| formula | space group | system | functional | remark | result | measured |
|---|---|---|---|---|---|---|
| AlB2N3 | Cm | at 10 GPa | rev-vdW-DF2 | - | minimum optical phonon frequency ω$_{min}$ at the Γ point (imaginary modes negative) 147.6 1/cm; isotropic average of the lattice thermal conductivity tensor at 300 K 156.9 W m⁻¹ K⁻¹; directionally averaged lattice thermal conductivity at 300 K without isotope scattering 163.9 W m⁻¹ K⁻¹ | - |
| tetragonal Ga$_{4}$PAs$_{2}$Sb | #115 | - | GFN1-xTB (tight binding) | without LO-TO splitting | top zone-centre optical mode 301 1/cm | - |
| monoclinic indium(II) selenide | #12 | -1.5% [001] uniaxial strain | r²SCAN+D3(BJ) | doubtful: it relaxed to a cell whose proportions differ from the given one's by over 8% | mean atomic volume 26.6 Å³/atom | - |
| cubic BiSnCu$_{4}$ | #216 | - | PET-MAD-S 1.6 (machine-learned potential) | - | minimum optical phonon frequency ω$_{min}$ at the Γ point (imaginary modes negative) 60.84 1/cm | - |
| white tin (elemental tin) | - | (110) biaxial strain, ε = +1% | GFN1-xTB (tight binding) | without LO-TO splitting | top zone-centre optical mode 205 1/cm | Sn (β-Sn, I41/amd): highest zone-centre phonon 126.6 cm⁻¹ (Γ5 mode, zero-pressure value of fit to pressure data, Raman spectroscopy) |
| monoclinic ThCaLi$_{2}$Te$_{4}$ | #10 | - | PET-OMat-S (machine-learned potential) | - | ΔE$_{f}$ -1.24 eV per atom | - |
| HfPt2Au | I4/mmm | +1% biaxial strain in the (001) plane | r²SCAN+D3(BJ)-ATM | - | D(E) averaged from about 0.2 eV below to about 0.2 eV above E$_{F}$ 0.271 states/eV per atom; average Fermi velocity 7.222 10⁵ m/s; strain energy per atom 2.837 meV per atom; mean in-plane stress σ$_{∥}$ (positive = tensile) 2.792 GPa | - |
| rhombohedral Hg$_{5}$Mg$_{2}$S$_{7}$ | #160 | - | PBEsol | doubtful: the gap is so narrow that the bands may be crossed or inverted | calculated energy gap 0.06 eV | - |
| LaMnFeSn2 | I-4m2 | - | PBEsol | not the ground state | D(E) averaged from about 0.2 eV below to about 0.2 eV above E$_{F}$ 1.061 states/eV per atom; near-E$_{F}$ spin polarization -20.15 %; largest local magnetic moment (spin contribution) 3.217 μ_B | - |
| tetragonal GaHfCo$_{2}$ | #123 | (001) biaxial strain, ε = -1.5% | r²SCAN-L | - | D(E) averaged from about 0.2 eV below to about 0.2 eV above E$_{F}$ 0.533 states/eV per atom; average Fermi velocity 3.521 10⁵ m/s; strain energy per atom 4.400 meV per atom; mean in-plane stress σ$_{∥}$ (positive = tensile) -3.470 GPa | - |
| tetragonal InPt$_{5}$P | #123 | - | HSEsol | - | mean atomic volume 15.3 Å³/atom | - |
| cubic BiK$_{2}$Cs | #225 | - | PBEsol | - | bulk modulus B 12 GPa | - |
| CsKAuAs | P21/m | at 2 GPa | PBEsol | doubtful | ε$_{s}$ 12.3 | - |
| rhombohedral AgYSSe | #166 | - | DD-r²SCANH | - | calculated energy gap 2.70 eV | - |
| Mg3BeTe4 | P-43m | - | r²SCAN | without LO-TO splitting | top zone-centre optical mode 391 1/cm | - |
| monoclinic Cu$_{2}$AgFrTeSe | #8 | 1/1 superlattice | PBEsol+U+SOC | - | m$_{e}$* 0.35 m0 | - |
| TiNb2Sb | Ama2 | - | PET-OMat-S (machine-learned potential) | - | ΔE$_{f}$ -0.32 eV per atom | - |
| hexagonal YCO$_{3}$F | #189 | - | PBEsol | - | mean atomic volume 10.7 Å³/atom | - |
| Pb3Nb2O8 | R-3m | on the lattice of Ba3Nb2O8 | HSE06 | - | calculated energy gap 4.34 eV | unstrained Pb3Nb2O8 (phase not stated): band gap 2.72 eV |
| cubic PdHfBa$_{2}$O$_{6}$ | #225 | - | HSE06 | - | calculated E$_{g}$^dir 2.628 eV | - |
| tetragonal GaIn$_{2}$AsSb$_{2}$ | #119 | - | PET-MAD-S 1.6 (machine-learned potential) | - | ΔE$_{f}$ -0.26 eV per atom | - |
| orthorhombic Ti$_{2}$LaKO$_{6}$ | #44 | - | BEEF-vdW | - | calculated E$_{g}$^dir 2.090 eV | - |
| trigonal TiHf$_{3}$P$_{4}$ | #156 | under 7.5 GPa pressure | PBEsol+DMFT | - | max. long-lived d moment (PM state) 0.086 μ_B; largest unscreened (instantaneous) d-shell local moment 1.603 μ_B; ratio of the quasiparticle effective mass to the band mass 1.053 | - |
| PrMnSi | P4/nmm | - | PBEsol | - | D(E) averaged from about 0.2 eV below to about 0.2 eV above E$_{F}$ 2.418 states/eV per atom; near-E$_{F}$ spin polarization 52.79 %; largest local magnetic moment (spin contribution) 1.980 μ_B | PrMnSi (Pmmn): ordered moment 2.86 μB (for Mn, 2 K, neutron powder diffraction) |
| Ti3MoRu2 | Cmmm | - | HSE06 | - | calculated energy gap 0.00 eV | - |
| tetragonal AlCuNi$_{2}$ | #139 | (001) biaxial strain, ε = -0.5% | r²SCAN | - | D(E) averaged from about 0.2 eV below to about 0.2 eV above E$_{F}$ 0.315 states/eV per atom; average Fermi velocity 6.930 10⁵ m/s; strain energy per atom 0.303 meV per atom; mean in-plane stress σ$_{∥}$ (positive = tensile) -0.766 GPa | - |
| monoclinic Cu$_{3}$CsS$_{2}$ | #12 | - | BEEF-vdW | - | ΔE$_{f}$ -0.51 eV per atom | - |
| tetragonal HgMgTe$_{2}$ | #115 | +1% equibiaxial strain in (001), other strain components zero | HSE06 | - | calculated E$_{g}$^dir 1.304 eV; strain energy per atom 1.780 meV per atom; mean in-plane stress σ$_{∥}$ (positive = tensile) 0.809 GPa | - |
| cubic Al$_{3}$BN$_{4}$ | #215 | - | RPA@r²SCAN | - | ΔE$_{f}$ -1.28 eV per atom | - |
| Hf2VIrO8 | Cmm2 | on the lattice of Hf2NbIrO8 | PBEsol | - | calculated energy gap 0.17 eV | - |
| monoclinic KH$_{2}$N | #11 | - | r²SCAN | - | calculated energy gap 2.73 eV | - |
| cubic MoRe$_{2}$Ti | #225 | - | HSE06 | - | D(E) averaged from about 0.2 eV below to about 0.2 eV above E$_{F}$ 0.208 states/eV per atom; average Fermi velocity 3.675 10⁵ m/s | - |